Calculated properties

r2SCAN+rVV10 gives the (110) face of LaOH (F-43m) (11.9 Å slab) a conduction band minimum below the vacuum level of 1.00 eV.
r2SCAN+SOC predicts that Ag substituting for Cu in V2PdCu (P4/mmm) (1 in 8) has a substitution energy of 0.91 eV.
As measured, Si0.4Ge0.6 (alloy, amorphous) has an optical gap of 1.53 eV (film, hydrogenated (about 10 at.% H), E04 gap (absorption 10^4 cm-1), photothermal deflection spectroscopy). DFT-HSE06 predicts that H<sub>i</sub><sup>0</sup> in Ge<sub>3</sub>Si<sub>2</sub> (I4<sub>1</sub>/amd) (simulation box of 30 atoms) has a calculated largest spacing between adjacent energy levels near the Fermi level of 0.482 eV and a calculated occupied-unoccupied gap of 0.000 eV.
DFT-PBEsol predicts that the (100) face of HfZrSn (P4/nmm) (6.1 Å slab) has a density of states N(E) averaged over approximately E<sub>F</sub> ± 0.2 eV of 1.624 states/eV per atom.
DFT-r2SCAN gives v<sub>Ru</sub><sup>0</sup> in RuRh<sub>3</sub>Co<sub>2</sub>Al<sub>6</sub> (P4/mmm) (vs. pure elements, 48 atoms/cell) (remark: doubtful) a ΔE<sub>f</sub> of 1.50 eV.
DFT-r2SCAN predicts that Sn substituting for Tl in Li3Tl (Fm-3m) (1 in 8) (remark: doubtful) has an average bond length at the dopant site (8 nearest neighbors) of 2.841 Å and a relative change in volume per atom of -0.443 %.
PET-MAD-S 1.6 (machine-learned potential) gives ScHfIr2 (P4/mmm) a compression modulus of 158 GPa.
Measurements on V2O5 (Pmmn) find a band gap of 2.06 eV (powder, diffuse reflectance). DFT-HSE06 gives orthorhombic vanadium(V) oxide (Pmmn) (remark: doubtful: it relaxed to a cell whose proportions differ from the given one's by over 8%) a calculated largest spacing between adjacent energy levels near the Fermi level of 3.733 eV and a calculated occupied-unoccupied gap of 3.733 eV.
SevenNet-0 (machine-learned potential) gives samarium disulfide (P2<sub>1</sub>/c) an E<sub>f</sub> of -1.74 eV atom⁻¹.
DFT-r2SCAN predicts that Ta<sub>2</sub>NbMo<sub>8</sub> (C2/m) has an atomic volume of 16.2 Å3/atom.
PBEsol+D3(BJ) predicts that Ge substituting for Sb (site 3 of 3) in InAl5As3Sb3 (P3m1) (1 in 9) has a calculated occupied-unoccupied gap of 0.000 eV.
DFT-HSE06 predicts that the (001) face of rubidium permanganate (Pnma) (7.6 Å slab) has a conduction band minimum below the vacuum level of 4.84 eV.
DFT-r2SCAN predicts that Ni<sub>4</sub>Bi<sub>2</sub>Sb<sub>2</sub>As<sub>3</sub>P (P1) has an atomic volume of 18.4 Å3/atom.
DFT (LDA) gives Pd<sub>Ir</sub> in RuIr<sub>3</sub> (P6<sub>3</sub>/mmc) (1/18 substitution) a density of states N(E) averaged over approximately E<sub>F</sub> ± 0.4 eV of 1.106 states/eV per atom.
r2SCAN+D3(BJ)-ATM gives Ru2InSn (P4/mmm) a density of states N(E) averaged over approximately E<sub>F</sub> ± 0.4 eV of 0.477 states/eV per atom.
DFT-PBEsol gives the (100) surface of Fe5Pt5Pd2 (C2/m) (6.0 Å film) a density of states N(E) averaged over approximately E<sub>F</sub> ± 0.2 eV of 1.021 states/eV per atom, a spin polarization ratio near the Fermi energy of -50.42 % and a maximum site-projected spin moment of 3.223 μ_B.
DFT (LDA) gives the (100) face of UAsTe (P4/nmm) (8.1 Å slab) an electron work function of 4.41 eV.
DFT-HSE06 gives Ba<sub>Ca</sub> in Ca<sub>2</sub>Cu<sub>3</sub>O<sub>5</sub> (Cmmm) (1/8 substitution) a density of states N(E) averaged over approximately E<sub>F</sub> ± 0.4 eV of 0.202 states/eV per atom.
DFT-PBEsol gives a neutral P vacancy (site 3 of 4) in In3Al3P4As2 (P3m1) (36-atom cell) (remark: doubtful: the moment doesn't fit the electron count, so bands are partly filled on this k-mesh) a M<sub>tot</sub> per cell of 0.875 μ_B and a maximum site-projected spin moment of 0.068 μ_B.
DFT-r2SCAN predicts that a neutral Sb vacancy (site 2 of 3) in In3Al4P4Sb3 (R3m) (42-atom cell) has a density of states N(E) averaged over approximately E<sub>F</sub> ± 0.4 eV of 0.098 states/eV per atom.
DFT-r2SCAN predicts that Li<sub>5</sub>Sc<sub>3</sub> (Cmmm) has a Debye temperature (elastic) of 345.2 K.
DFT-r2SCAN predicts that the (110) face of Zr<sub>4</sub>ZnIn (C2/m) (3.6 Å slab) has an electron work function of 3.35 eV.
DFT-HSE06 predicts that a neutral Pt vacancy (site 2 of 3) in WPt5 (Cmmm) (36-atom cell) has a density of states N(E) averaged over approximately E<sub>F</sub> ± 0.4 eV of 0.599 states/eV per atom.
DFT-PBEsol predicts that S<sub>Se</sub> (site 1 of 2) in Pd<sub>3</sub>NiSe<sub>6</sub> (R3) (1/24 substitution) has a substitution energy of 0.02 eV.